| Crystal | Symmetry | Case | Method | Computed lowest direct band-gap energy E_dir [eV] | measured |
|---|---|---|---|---|---|
| alpha-molybdenum ditelluride | - | at a pressure of 1.5 GPa | GW (G0W0 from PBE) | 1.316 | MoTe2 (P63/mmc) at ambient pressure: smallest direct gap 1.06 eV (spectroscopic ellipsometry) |
| YGaN2 | I41/amd | on the lattice of YInN2 | HSE06@PBE | 1.510 | - |
| yttrium niobate | P-4m2, no. 115 | at a pressure of 1.5 GPa | HSE06@PBE | 4.252 | YNbO4 (monoclinic fergusonite, C2/c) at ambient pressure: band gap 4.55 eV (powder, UV-vis diffuse reflectance) |
| Li2BiAsF12 | P-1, no. 2 | -0.5% [001] uniaxial strain | PBE | 2.787 | - |
| barium calcium tantalate | P6_3/mmc, no. 194 | - | AM05 | 3.562 | - |
| GeSi2N4 | Pm, no. 6 | -3% biaxial (100) strain at constant perpendicular cell length | RPBE | 4.393 | - |
| Sr2HfZrO6 | P4/mmm, no. 123 | - | optB88-vdW | 3.801 | - |
| Cd2ZnCl6 | P-3m1, no. 164 | +4.5% [11-20] uniaxial strain | LDA | 3.255 | - |
| defect chalcopyrite CdGa2Se4 | I-4 | +1.5% biaxial strain in the (110) plane, other dimensions held | HSE06@PBE | 2.151 | unstrained CdGa2Se4 (thiogallate, I-4): smallest direct gap 2.32 eV (300 K, allowed transition, optical) |
| SnZrF6 | - | sheet, in-plane ε_xx = ε_yy = +0.5% | HSE06@PBE | 6.554 | - |
| cadmium chloride | - | sheet, in-plane ε_xx = ε_yy = -0.8% | HSE06 | 5.274 | - |
| wurtzite zinc sulphide | - | (0001) in-plane biaxial strain of -0.5% | HSE06@PBE | 3.227 | unstrained ZnS (2H, P63mc): band gap 3.91 eV (2 K, gap at Gamma) |
| YGa5N6 | Cm, no. 8 | - | PBE | 1.817 | - |
| Zn4STe3 | Pmm2, no. 25 | - | PBE0 | 2.641 | - |
| Ga3Al3Sb3Bi2As | Cm, no. 8 | at a pressure of 3 GPa | HSE06 | 1.056 | - |
| CuAlPt2F12 | P-1, no. 2 | - | HSE06 | 1.540 | - |
| GaAl3N4 | P-43m, no. 215 | - | LDA | 3.344 | Al0.75Ga0.25N (alloy, wurtzite, P63mc): band gap 5.25 eV (film, 300 K, deep-UV photoluminescence) |
| beta-Ge3N4 | P63/m | +2.4% biaxial strain in the (0001) plane | PBE | 1.146 | - |
| carbon dioxide | P3_121, no. 152 | - | GW (G0W0 from PBE) | 9.314 | - |
| AlB5P6 | Cm, no. 8 | - | TPSS | 1.506 | - |
| AlBN2 | Pmm2, no. 25 | at a pressure of 3 GPa | PBE0 | 4.590 | - |
| zinc-blende indium nitride | - | - | HSE06 | 0.189 | band gap 0.61 eV (zincblende, direct) |
| tetragonal rutile tin dioxide | - | at a pressure of 6 GPa | PBE0@PBE | 3.427 | SnO2 (P42/mnm) at ambient pressure: band gap 3.5 eV (approximate) |
| α-cristobalite silica | - | - | HSEsol | 7.360 | SiO2 (P42/mnm): optical gap 8.75 eV (single crystal, 290 K, optical absorption threshold) |
| Ge2SnTiO6 | P4mm, no. 99 | - | PBE0 | 4.363 | - |
| CdI2-type hafnium disulfide | - | (0001) in-plane biaxial strain of -1.2% | PBE+D3(BJ) | 1.742 | - |
| CaCdCl4 | - | sheet | HSE06 | 5.555 | - |
| SnZnO2 | P4mm | at 2 GPa | PBE+D3(BJ) | 1.567 | - |
| Sr2ZrTiO6 | P4/mmm, no. 123 | - | HSE06 | 3.699 | - |
| cadmoindite (cadmium indium sulfide) | - | - | PBE | 1.136 | smallest direct gap 2.5 eV (300 K, reflectivity) |
| NiSi3P4 | I-42m, no. 121 | - | GW (G0W0 from PBEsol) | 0.760 | - |
| cadmoselite (cadmium selenide) | - | - | r²SCAN0 | 2.421 | band gap 1.8 eV (hexagonal) |